DFT results

Q: What does DFT-PBEsol give for HfTi3O8 (C222) (+4.5% biaxial strain in the (010) plane)?
A: The longest Ti bond length in the first coordination shell is 2.040 angstrom and the (010) out-of-plane strain is -5.386 %.

Task: estimate the PBE+U result for MnCdS2 (Cm, #8).
Answer: CBM effective mass 0.21 m₀

Q: What does DFT (LDA) give for MoWO5 (Pmc21)?
A: The calculated energy band gap is 0.00 eV.

Q: What does DFT (LDA) give for strontiofluorite (SrF2) (+1.6% biaxial strain in the (110) plane)?
A: The harmonic average of the effective mass of holes over crystal directions is 2.082 m₀, the total energy per atom referenced to zero strain is 1.921 meV atom⁻¹ and the average in-plane stress (σ_xx + σ_yy)/2 (tensile > 0) is 2.157 GPa.

Q: What does DFT-PBEsol give for SnSi3O8 (Fmm2)?
A: The cell volume per atom is 20.1 A^3/atom.

Task: estimate the DFT-r2SCAN result for Ru5Pt3 (P-6m2) (+1% biaxial strain in the (0001) plane).
Answer: (0001) out-of-plane strain -0.823 %

Q: What does GW (G0W0@PBE) give for SnPt2S6 (P-31m)?
A: The calculated minimum direct band gap is 1.717 eV.

Task: estimate the DFT-PBE result for PdNiSi2 (P2_1/m, #11).
Answer: Si-site bond distance averaged over the first neighbor shell 2.469 angstrom

Q: What does DFT-PBEsol give for KScTi2O6 (I-42m)?
A: The formation energy from the elements is -2.98 eV per atom.

Q: What does DFT-r2SCAN give for B32 AlLi?
A: The electronic density of states near the Fermi level (within about 0.2 eV) is 0.151 states/eV per atom and the mean magnitude of the group velocity on the Fermi surface is 5.298 10⁵ m/s.

Q: What does GLLB-SC give for SnGe2Si3N8 (Pm) (+2.4% biaxial strain in the (001) plane)?
A: The CBM effective mass is 0.34 m₀.

Q: What does DFT-PBE give for Ga2SnCdLi2 (R3m, #160)?
A: The stiffness matrix element C33 is 59.84 GPa, the stiffness matrix element C44 is 18.16 GPa, the ν (Hill average) is 0.316, the longitudinal sound speed in the polycrystalline material is 3.375 km/s, the v_t (polycrystal) is 1.752 km/s and the Debye temperature (elastic) is 208.0 K.

Q: What does rSCAN give for SnGeSi2O8 (Pmmm)?
A: The formation energy from the elements is -2.24 eV per atom.

Measurements on GeO2 (P3221) find a C33 of 118 GPa (single crystal, Brillouin scattering), a C44 of 37 GPa (single crystal, Brillouin scattering), a longitudinal speed of sound of 4.1 km/s (α-quartz, polycrystal) and a transverse speed of sound of 2.55 km/s (α-quartz, polycrystal). Measurements on GeO2 (amorphous) find a Poisson's ratio of 0.21. Measurements on GeO2 (tetragonal, P42/mnm) find a Debye temperature of 870 K.
Q: What does DFT-r2SCAN give for alpha-quartz GeO2 (P3_221, #154)?
A: The stiffness matrix element C33 is 111.3 GPa, the stiffness matrix element C44 is 34.63 GPa, the ν (Hill average) is 0.231, the longitudinal sound speed in the polycrystalline material is 4.263 km/s, the v_t (polycrystal) is 2.523 km/s and the Debye temperature (elastic) is 348.7 K.

Task: estimate the DFT-r2SCAN result for CdSnSSe (Amm2) (at 6 GPa).
Answer: cell volume per atom 21.9 A^3/atom

Q: What does DFT-PBE give for ZnCd2S2Se (P3m1, #156)?
A: The cell volume per atom is 25.2 A^3/atom.